DFT results

We ran r2SCAN meta-GGA on C2 Hf3 Nb1 Si2 (P-3m1) (P-3m1 order with 0% unlike pairs) and found that its atomic volume is 15.0 Å³/atom.

We ran r2SCAN meta-GGA on nickel disilicide (Fm-3m) (-0.75% biaxial strain in the (001) plane) and found that its atomic volume is 13.0 Å³/atom. As measured, unstrained NiSi2 (Fm-3m) has a volume of 13.17 Å³/atom (diffraction).

We ran PET-OMAD-S (machine-learned potential) on calcium orthostannate (I4/mmm) and found that its atomic volume is 13.7 Å³/atom. As measured, Ca2SnO4 (Pbam) has a volume of 13.02 Å³/atom (diffraction).

We ran HSE06 hybrid DFT on silver dimolybdate (P-1) (-2% biaxial strain in the (100) plane) and found that its atomic volume is 14.1 Å³/atom. Experimentally, unstrained Ag2Mo2O7 (P-1) has a volume of 13.36 Å³/atom (diffraction).

When V3 W1 (Immm) is calculated with r2SCAN meta-GGA, the atomic volume is 14.0 Å³/atom.

We ran rVV10 on C1 F2 O1 S1 (P2_1/c) (-2.25% biaxial strain in the (010) plane) and found that its atomic volume is 14.7 Å³/atom.

When Cs1 Se2 Sm1 (R-3m) is calculated with HISS, the atomic volume is 34.7 Å³/atom.

When NaBrF (I4/mmm) is calculated with HSE06 hybrid DFT, the atomic volume is 19.9 Å³/atom.